Simulation summary

According to r2SCAN meta-GGA, Ag4SnIn (P4/mmm) has an electronic density of states near the Fermi level (within about 0.2 eV) of 0.253 states/eV per atom. According to r²SCAN+D3(BJ)-ATM, the Ti-Nb compound Ti5Nb3 (No. 123) has a volume per atom of 17.2 Å³ per atom. According to HSE06 hybrid DFT, TaMo5 (Cmmm) (+2% biaxial strain in the (001) plane, other dimensions held) (remark: without LO-TO splitting) has a highest Γ-point phonon frequency of 275 cm-1. According to DFT-LDA, magnesium cadmium zinc oxide (MgCdZn2O4) (No. 119) has a hole eff. mass (directional harmonic avg.) of 0.650 m0, a shear modulus (VRH average) of 83.01 GPa, an aggregate Young's modulus Y (VRH) of 217.2 GPa, a stiffness matrix element C11 of 297.5 GPa and a stiffness matrix element C12 of 124.7 GPa. According to HSE06 hybrid DFT, nickel platinum bromide (NiPtBr6) (No. 148) (remark: not the ground state) has a volume per atom of 25.2 Å³ per atom. At the DFT-LDA level, the Pd-Ni-Al compound PdNi2Al (No. 123) (uniaxial strain ∥ [001]: -0.5%) shows an electronic density of states near the Fermi level (within about 0.2 eV) of 1.052 states/eV per atom, an average Fermi velocity of 2.392 10⁵ m/s, an electron spin polarization in an energy window around EF of -21.15 % and a maximum site-projected spin moment of 0.212 Bohr magnetons. According to DFT (PBEsol), SrMg5Te6 (C2/m) has an E_f of -0.96 eV atom⁻¹. At the HSE06 hybrid DFT level, Al2C (P-3m1) shows a volume per atom of 12.3 Å³ per atom. At the MACE-MPA-0 (machine-learned potential) level, Cd4Zn2Se2Te3S (No. 1) shows a lowest zone-centre optic mode frequency (negative when imaginary) of 37.11 cm-1. At the r²SCAN+rVV10 level, magnesium yttrium hafnium oxide (MgY2HfO6) (No. 146) shows a conduction-band effective mass of 0.62 m0. At the WC level, Mg4GeSe5 (No. 87) shows an E_f of -1.13 eV atom⁻¹. According to DFT (PBEsol), Cu2HgGeS2Te2 (No. 42) has a B0 of 63 GPa. At the PBEsol+DMFT level, the Rh-Pt-Cu compound RhPtCu4 (No. 123) shows a long-time d-shell moment in the paramagnet (maximum over sites) of 0.215 Bohr magnetons, a largest instantaneous d-shell moment m_inst of 1.180 Bohr magnetons and a m*/m_band of 1.178. At the vdW-DF2 level, Ta3Ti2CN4 (No. 187) (in the unit cell of Ta3V2CN4) shows a magnetic moment of 0.00 Bohr magnetons per atom. At the r2SCAN meta-GGA level, rubidium silver iodide (Rb3AgI4) (No. 65) (in the unit cell of Rb3InI4) (remark: without LO-TO splitting) shows a highest Γ-point phonon frequency of 129 cm-1. At the WC level, lithium potassium bismuth chloride (LiK2BiCl6) (No. 146) shows an E_f of -1.72 eV atom⁻¹. According to r²SCAN-L, Cu2Al3 (P-3m1) has an E_f of -0.18 eV atom⁻¹. According to SevenNet-l3i5 (machine-learned potential), RbAg2Cl3 (Immm) has a B0 of 24 GPa. At the DFT-LDA level, zinc zirconium oxide (Zn2ZrO4) (No. 74) shows a calculated Eg^dir of 2.558 eV. At the CAM-B3LYP level, aluminum indium sulfide (Al3InS6) (No. 8) (biaxially strained by +1% in the (001) plane) shows a calculated bandgap energy of 6.29 eV. According to optB88-vdW, Sn5Pb2Si3 (R3m) (remark: doubtful: it includes the strain energy of another functional's geometry) has an E_f of 0.27 eV atom⁻¹. At the r²SCAN-L level, Al4NAs3 (No. 38) (remark: doubtful: the average over energy may be far from the value at the Fermi level itself, and can even change the other way) shows an electronic density of states near the Fermi level (within about 0.2 eV) of 0.092 states/eV per atom. At the DFT-LDA level, cesium rubidium sulfide (Cs3Rb5S4) (No. 6) shows a volume per atom of 33.6 Å³ per atom. According to r²SCAN+rVV10, As4O7 (No. 2) (remark: doubtful: it includes the strain energy of another functional's geometry) has an E_f of -1.25 eV atom⁻¹. At the MACE-MPA-0 (machine-learned potential) level, calcium chromium manganese phosphide (CaCrMnP2) (No. 119) (remark: doubtful: it relaxed to a cell whose proportions differ from the given one's by over 8%; without LO-TO splitting) shows a highest Γ-point phonon frequency of 308 cm-1. At the DFT-LDA level, double perovskite MgLa2GeO6 (at 5 GPa) shows a volume per atom of 11.1 Å³ per atom. At the PET-MAD-S 1.6 (machine-learned potential) level, silver calcium tin sulfide (Ag2CaSnS4) (No. 121) shows a volume per atom of 25.4 Å³ per atom. At the SCAN level, RbCaH3 (Pm-3m) shows a volume per atom of 18.4 Å³ per atom. Experiment gives it a volume of 18.80 Å³/atom (diffraction). At the rVV10 level, magnesium tin oxide (MgSnO2) (No. 107) (biaxially strained by +0.5% in the (100) plane) shows an E_strain of 0.129 meV atom⁻¹ and a mean in-plane normal stress in the tension-positive convention of 0.235 GPa. At the MACE-MPA-0+D3(BJ) (machine-learned potential) level, Ca3BBiO3 (No. 194) shows a shear modulus (VRH average) of 39.07 GPa, an aggregate Young's modulus Y (VRH) of 94.76 GPa, a stiffness matrix element C11 of 122.6 GPa, a stiffness matrix element C12 of 39.90 GPa, a stiffness matrix element C13 of 19.82 GPa and a stiffness matrix element C33 of 97.62 GPa. According to r2SCAN meta-GGA, Sr2ZnO2Br2 (No. 12) (biaxially strained by -1% in the (100) plane) has a volume per atom of 21.7 Å³ per atom. According to HSE06 hybrid DFT, Ti2Nb4CN5 (P3m1) has a volume per atom of 10.5 Å³ per atom.